Compound & Symmetry & System & Method & Result & experimental value \\
\hline
cubic Ti-Mn-Fe-Pt compound TiMnFePt & F-43m & - & PBEsol & elastic stiffness constant C12 178.8 GPa; elastic stiffness constant C44 93.78 GPa; largest local spin magnetic moment μ_spin 3.279 μ_B; magnetocrystalline anisotropy energy (MAE, easy axis positive) 0.000 meV/atom; magnetocrystalline anisotropy energy density (positive for an easy axis) 0.000 MJ/m³; m_L (most magnetic element) 0.027 μ_B & - \\
monoclinic potassium silver mercury sulfide (KAgHgS2) & C2/m & (010) biaxial strain, ε = +1.5% & SevenNet-l3i5 (machine-learned potential) & average volume per atom 29.1 Å³/atom & - \\
SrGe5Te6 & C2/m & - & HSE06 & computed VBM–CBM gap 1.14 eV & - \\
Mg3Zn3S4Se2 & P3m1 & +2% uniaxial strain along [1-100] & HSE06 & average transverse strain -0.606 % & - \\
Al3B2P5 & I-4m2 & - & TASK & computed VBM–CBM gap 1.11 eV & - \\
Ba4PbO5 & I4 & on the lattice of Sr4PbO5 & r²SCAN & computed VBM–CBM gap 2.19 eV & - \\
cubic copper phosphide (Cu3P) & Pm-3m & - & PBEsol & average volume per atom 20.1 Å³/atom & Cu3P (P63cm): volume 12.61 Å³/atom (diffraction) \\
tetragonal barium titanium tin oxide (BaTi2SnO6) & P4/mmm & - & r²SCAN & energy at which optical absorption first reaches 10 per micrometre 2.958 eV; reflectance R at λ = 589 nm 23.81 %; index of refraction n for 589 nm light 2.906; extinction coefficient k at 589 nm 0.017; index of refraction n for 193 nm light 1.896; extinction coefficient k at 193 nm 1.780 & - \\
tetragonal manganese nitride (MnN) & I4/mmm & (001) biaxial strain, ε = -1% & PBEsol & average volume per atom 8.4 Å³/atom & - \\
monoclinic strontium chromium niobium oxide (Sr2CrNbO6) & C2/m & alternating spin-up and spin-down (001) planes & r²SCAN & largest local spin magnetic moment μ_spin 2.709 μ_B & - \\
Mg4PdZn2 & R-3m & - & PBEsol & ΔH_f -0.23 eV/atom & - \\
tetragonal Zr-Ni-Al compound ZrNi2Al5 & I4/mmm & - & PBEsol & ΔH_f -0.62 eV/atom & - \\